| Crystal | Symmetry | Case | Functional | Remark | Volume [Å³ per atom] | expt. |
|---|---|---|---|---|---|---|
| SnSi5Ge6 | P3m1 | -1.5% biaxial strain in the (0001) plane | PBEsol | - | 21.8 | - |
| LiMgIn2 | F-43m, no. 216 | at 1.5 GPa | PET-OMAD-S (machine-learned potential) | - | 21.2 | - |
| Ba2ZrTiO6 | Amm2, no. 38 | - | PBEsol | - | 13.8 | - |
| rock-salt SrTe | - | +1.6% biaxial strain in the (001) plane | MACE-MPA-0 (machine-learned potential) | - | 38.9 | - |
| NiAs-type NiTe | - | - | PBEsol | - | 17.7 | volume 18.15 Å³/atom (diffraction) |
| Mg3ZnO4 | R3m, no. 160 | - | rigid-ion Morse (force field) | - | 9.5 | - |
| TaSi5C3Ge3 | P3m1, no. 156 | - | GFN1-xTB (tight binding) | - | 16.4 | - |
| LiRu2CuO6 | R32, no. 155 | - | PBE | - | 10.2 | - |
| Mn2SSe | C222, no. 21 | - | PET-OMat-S (machine-learned potential) | doubtful | 24.3 | - |
| Sc5TiN6 | P-3m1 | - | PET-OMat-S (machine-learned potential) | - | 11.2 | - |
| delta3-MoN | - | +1.6% biaxial strain in the (0001) plane | PET-OMat-S (machine-learned potential) | - | 10.3 | unstrained MoN (P63mc): volume 10.01 Å³/atom (diffraction) |
| W2TiMoSe8 | Pmm2, no. 25 | +1% biaxial strain in the (010) plane | PBE+D3(BJ) | - | 20.4 | - |